Calculated properties

We ran DFT (r2SCAN) on NaAg₃ZrSe₄ (P-43m) ((111) biaxial strain, ε = +2%) and found that its volume is 28.3 Å3/atom.

When ZrO2 (P42/nmc) is measured, the band gap is 5.8 eV (tetragonal). When ZrO2 (P42/nmc) is calculated with DD-r²SCANH, the calculated band gap is 6.38 eV.

We ran hybrid DFT (HSE06) on VTaC (P2₁/m) and found that its near-Fermi-level density of states (DOS, window half-width ≈ 0.2 eV) is 0.233 states/eV per atom.

We ran hybrid DFT (HSE06) on Nb₃Ru₄Cu (I4/mmm) ((001) biaxial strain, ε = -2.4%) and found that its calculated band gap is 0.00 eV.

When GaAsSSe₃ (P1) is calculated with PBE0, the calculated smallest valence-to-conduction band gap at the same k-point is 3.138 eV.

We ran DFT (r2SCAN) on ordered MgS₀.₅Se₀.₅ (R-3m) and found that its minimum optical phonon frequency ω_min at the Γ point (imaginary modes negative) is 137.2 cm^-1.

When Li₂ReCl₆ (R-3) is calculated with rVV10 (remark: doubtful), the hole eff. mass (directional harmonic avg.) is 2.375 m_0.

We ran DFT (r2SCAN) on TiCr5Ga2 (P-4m2) (remark: without LO-TO splitting) and found that its top zone-centre optical mode is 338 cm^-1.

In experiments on LaNbO4 (C2/c), the optical gap is 4.35 eV (from a fit that allows for excitons, at an unstated temperature, by diffuse reflectance, on a powder). We ran optB88-vdW on fergusonite LaNbO4 (C2/c) and found that its calculated band gap is 3.78 eV.

When ReB2-type RuB₂ (under uniaxial strain of +2% in the [0001] direction) is calculated with rev-vdW-DF2 (remark: doubtful), the ΔE vs. the undeformed cell is 7.788 meV/atom.

We ran MACE-MPA-0 (machine-learned potential) on Hf2W2CN2 (Imm2) and found that its minimum optical phonon frequency ω_min at the Γ point (imaginary modes negative) is 70.85 cm^-1.

When SnGeSi (C2/m) ((100) biaxial strain, ε = -2.4%) is calculated with DFT (PBEsol), the minimum optical phonon frequency ω_min at the Γ point (imaginary modes negative) is 48.89 cm^-1.

When ordered In₀.₄Al₀.₆As (I-4m2) is calculated with DFT (PBEsol), the minimum optical phonon frequency ω_min at the Γ point (imaginary modes negative) is 46.70 cm^-1, the lattice thermal conductivity (κxx + κyy + κzz)/3 at 300 K is 16.57 W/(m K), the phonon thermal conductivity κph in the plane normal to c at 300 K is 19.45 W/(m K) and the direction-averaged lattice contribution to the thermal conductivity at 300 K with every element isotopically pure is 16.59 W/(m K).

We ran PET-OMat-S (machine-learned potential) on K₂HgSiSe₄ (I-42m) and found that its E_f is -0.76 eV atom⁻¹.

We ran DFT (r2SCAN) on ordered Hf₀.₇₅Zr₀.₂₅N (Cmmm) and found that its E_f is -1.90 eV atom⁻¹.

We ran SevenNet-0 (machine-learned potential) on Ca3BeN2O (P4/mmm) and found that its bulk modulus is 86 GPa.

We ran TM on Sb₄O₂S₂TeSe (Cm) (+2% [010] uniaxial strain, lateral dimensions fixed) and found that its calculated smallest valence-to-conduction band gap at the same k-point is 0.893 eV.

When CaZnAl (P-62m) is calculated with DFT (r2SCAN), the e-ph resistivity at 300 K (I ∥ ab) is 24.06 μΩ·cm, the ρc (phonon-limited, 300 K) is 16.48 μΩ·cm, the electron-phonon interaction constant lambda is 0.330 and the electron mean free path (EMFP) at 300 K is 8.422 nm.

When Bi4Se4I3Cl (Cm) is calculated with DD-r²SCANH, the calculated band gap is 2.02 eV.

When La₂InCuSi₂ (P-6m2) is calculated with PET-OMat-S (machine-learned potential), the minimum optical phonon frequency ω_min at the Γ point (imaginary modes negative) is -64.02 cm^-1.

We ran DFT (r2SCAN) on Cu₂CdGeS₂Se₂ (Fmm2) (-3.6% (001) biaxial strain, out-of-plane dimension fixed) and found that its ⟨σ∥⟩ (tension positive) is -6.723 GPa.

We ran rVV10 on ZrMoSe₃Te (P3m1) (remark: without LO-TO splitting) and found that its top zone-centre optical mode is 305 cm^-1.

We ran r²SCANh on ordered K₀.₅Na₀.₅CuSe (P-3m1) (-3% (0001) biaxial strain, out-of-plane dimension fixed) and found that its calculated band gap is 1.31 eV.

When WC-type ZrTe (+2.4% (10-10) biaxial strain, out-of-plane dimension fixed) is calculated with mBEEF, the calculated band gap is 0.00 eV.